DFT results

GGA-PBE gives a sheet of GaTe a theoretical band-gap energy of 1.33 eV. GGA-PBEsol predicts that LaScAl₂O₆ in #121 has a minimum optical phonon frequency ω_min at the Γ point (imaginary modes negative) of -208.5 cm^-1. r²SCAN gives YGaAl₂N₄ in #12 (ε_[100] = +0.5%, uniaxial) a length of lattice vector a of 10.24 angstrom, a lattice parameter b of 3.058 angstrom, a lattice parameter c of 5.313 angstrom, a D_calc of 5.442 g/cm³, an average nearest-neighbour interatomic distance of 2.052 angstrom and a shortest bond length from Al to its first coordination sphere of 1.970 angstrom. PET-MAD-S 1.6 (machine-learned potential) gives CdMg₃STe₃ in #25 a formation enthalpy of -1.08 eV per atom. DFT-LDA predicts that AgAlO₂ in #160 (under 3 GPa pressure) has a mean atomic volume of 10.2 Å^3/atom. Measurements on AgAlO2 (P63/mmc) at ambient pressure find a volume of 11.09 Å³/atom (diffraction). mBJ gives Pb₂HfTiO₆ in #225 ((001) in-plane biaxial strain of +1%) a hole conductivity effective mass (directional harmonic mean) of 0.545 m0. DFT-LDA predicts that Cs₃Tl₂Cl₅ in #123 has a mean atomic volume of 28.9 Å^3/atom. DFT-LDA gives ordered Ge₀.₂₅Si₀.₇₅O₂ in #5 ((100) in-plane biaxial strain of +1%) a theoretical band-gap energy of 4.83 eV. r²SCAN predicts that PbSi5C5Sn in P3m1 (at 1 GPa) (remark: doubtful) has an electronic density of states near the Fermi level (within about 0.4 eV) of 0.117 states/eV per atom. PET-OMAD-S (machine-learned potential) gives Sn2Ge2SeS in P4mm a formation enthalpy of -0.05 eV per atom. GGA-PBEsol predicts that ordered Ga₀.₂₅Sc₀.₇₅N in #215 has a minimum optical phonon frequency ω_min at the Γ point (imaginary modes negative) of 201.6 cm^-1, a direction-averaged optical dielectric constant of 6.703, a polarization-averaged long-wavelength refractive index of 2.589 and a birefringence (ne − no) of 0.000. GGA-PBEsol gives CuMnAs in Pmm2 (-0.5% biaxial strain in the (001) plane) a mean atomic volume of 13.6 Å^3/atom.